Rb$_{2}$LiAu$_{3}$ [P-3m1]; GGA-PBEsol; theoretical VBM–CBM gap 0.28 eV
(001) CrB-type strontium monosilicide surface [Cmcm], 8.1 Å film; GGA-PBE; theoretical VBM–CBM gap 0.00 eV
ZnSnO$_{3}$ (zinc metastannate) [C2/m], (100) slab, 6.3 Å film; HSE06@PBE; theoretical VBM–CBM gap 2.24 eV; vs observed: ZnSnO3 (phase not stated): band gap 3.5 eV (1e+20 carriers per cm³)
In2AlPAs2 [Cm], (010) surface, 4.1 Å film; PBE+D3(BJ); theoretical VBM–CBM gap 1.73 eV
(11-20) ordered Ga$_{0.5}$Al$_{0.5}$N surface [P3m1], 9.5 Å film; HSE06@PBE; theoretical VBM–CBM gap 3.48 eV
monoclinic hafnium oxide; HSE; theoretical VBM–CBM gap 5.65 eV; vs observed: band gap 6.0 eV (monoclinic, approximate)
(110) LiAsSe$_{2}$ surface [C2/m], 16.2 Å film; HSE06@PBE (remark: doubtful: the cells may differ in a second way, such as a distortion that only some of them made, so their differences needn't come from the stated change); theoretical VBM–CBM gap 0.68 eV; vs observed: bulk LiAsSe2 (Cc): band gap 1.11 eV (powder)
(001) Hf$_{2}$NbN$_{3}$ surface [Immm], 19.0 Å film; GGA-PBEsol; theoretical VBM–CBM gap 0.00 eV
Sc$_{2}$O$_{3}$ (scandium oxide) [P-3m1], (0001) slab, 5.5 Å film; HSE; theoretical VBM–CBM gap 5.66 eV; vs observed: bulk Sc2O3 (cubic, Ia-3): band gap 6.0 eV
PbSnS$_{2}$ [Amm2], sheet, 1 layer; r2SCAN+rVV10; theoretical VBM–CBM gap 1.71 eV; vs observed: bulk PbSnS2 (Pnma): optical gap 1.05 eV
(10-10) 2H-gallium arsenide surface, 13.9 Å film; HSE06@PBE; theoretical VBM–CBM gap 1.47 eV; vs observed: bulk GaAs (phase not stated): band gap 1.4 eV (n+ layer, rounded value)
InGaO$_{3}$ II; HSE06@PBE; theoretical VBM–CBM gap 3.43 eV; vs observed: InGaO3 (β-Ga2O3 type, C2/m): band gap 3.3 eV (approximate)
(110) Li$_{2}$AgCd surface [F-43m], 6.9 Å film; GGA-PBEsol; theoretical VBM–CBM gap 0.00 eV
Al$_{6}$S$_{7}$ [P2$_{1}$/m]; HSE; theoretical VBM–CBM gap 0.53 eV
(100) Ge$_{3}$C surface [P-4m2], 5.4 Å film; GGA-PBEsol; theoretical VBM–CBM gap 0.00 eV
CaSO4 [F-43m], (110) surface, 9.0 Å film; PBE0@PBE; theoretical VBM–CBM gap 6.55 eV
(001) α-cristobalite germanium dioxide surface, 7.2 Å film; GGA-PBEsol; theoretical VBM–CBM gap 2.03 eV; vs observed: bulk GeO2 (amorphous): optical gap 5.6 eV (absorption edge, fused glass)
(100) Zn$_{3}$STe$_{2}$ surface [I-4m2], 6.3 Å film; HSE; theoretical VBM–CBM gap 2.30 eV
(11-20) KO$_{3}$Cl phase II surface [R3m], 17.1 Å film; HSE06@PBE; theoretical VBM–CBM gap 6.65 eV; vs observed: bulk KO3Cl (P21/m): band gap 8.0 eV (reflection and photoemission yield spectra)
SnPtS4, sheet; HSEsol; theoretical VBM–CBM gap 2.12 eV
PtS [P42/mmc], (101) surface, 9.2 Å film; PBE0@PBE; theoretical VBM–CBM gap 2.02 eV; vs observed: bulk PtS (P42/mmc): optical gap 1.4 eV (at an unstated temperature, by diffuse reflectance)
Bi2O2Se [I4/mmm], (101) surface, 7.5 Å film; HSE06@PBE; theoretical VBM–CBM gap 2.49 eV
ZnSc2O4 [R3m]; GGA-PBE; theoretical VBM–CBM gap 3.50 eV
SrMgAlTaO6 [F-43m]; RPBE; theoretical VBM–CBM gap 2.08 eV
TiCr2Si6 [C222], (001) surface, 6.3 Å film; rVV10 (remark: doubtful); theoretical VBM–CBM gap 0.00 eV
(111) AuSn$_{2}$ surface [Fm-3m], 11.6 Å film; revPBE; theoretical VBM–CBM gap 0.00 eV; vs observed: bulk AuSn2 (Pbca): band gap 0 eV (a metal, no gap)
(100) RbO surface [Immm], 8.3 Å film; HSE06@PBE; theoretical VBM–CBM gap 2.40 eV
CrN [P-6m2], (11-20) surface, 6.7 Å film; GGA-PBE; theoretical VBM–CBM gap 0.00 eV
rutile (titanium dioxide), (110) slab, 6.6 Å film; RPBE; theoretical VBM–CBM gap 2.28 eV; vs observed: bulk TiO2 (rutile, P42/mnm): band gap 3.1 eV (nominal reported gap)
Mn$_{2}$AlSb, (100) film, about 10 Å thick (on the ordered crystal's own axes); GGA-PBE; theoretical VBM–CBM gap 0.00 eV
Al$_{2}$CS [R3m]; PBE+D2; theoretical VBM–CBM gap 0.91 eV
Bi$_{3}$SbTe$_{6}$ [Cm], sheet, 1 layer; HSE06@PBE; theoretical VBM–CBM gap 1.30 eV